DFT results

Compound	Symmetry	Theory	Mean atomic volume [Å^3/atom]	experimental value
PrRhAs	I41md	r2SCAN meta-GGA	21.5	-
Ce$_{2}$RuAl$_{3}$	P6$_{3}$/mmc	r2SCAN meta-GGA	19.9	-
LiSrP	Pnma	r2SCAN meta-GGA	21.7	-
Fe$_{8}$Si$_{3}$O$_{16}$	Cm	r²SCAN+U	10.6	-
Gd$_{2}$Yb$_{5}$O$_{8}$	Cmmm	r2SCAN meta-GGA	14.8	-
RbCoO2	P4/nmm	r²SCAN+U+rVV10	15.1	-
NdSn₃Sb₅	P3m1	DFT (PBEsol)	29.8	-
lithium iodate (LiIO$_{3}$)	P6$_{3}$	r²SCAN+rVV10	12.9	volume = 13.44 Å³/atom (diffraction)
Li3Mg2CuTl	R3m	r2SCAN meta-GGA	17.7	-
GaSCl	P-421m	DFT (PBE)	30.0	-
Ac$_{2}$NiVO$_{6}$	R$\bar{3}$	r²SCAN+U	12.4	-
CaFe2O4	Fd-3m	r²SCAN+U+rVV10	12.1	-
Na$_{4}$Mg(SCN)$_{6}$	P$\bar{3}$1c	r2SCAN meta-GGA	19.3	volume = 19.66 Å³/atom (diffraction)
antimony(III) oxyfluoride (SbOF)	Pnma	DFT (PBE)	18.9	volume = 16.62 Å³/atom (diffraction)
NiInF$_{6}$	P312	r²SCAN+U	12.3	-
LaTl2	Imma	r2SCAN meta-GGA	29.8	-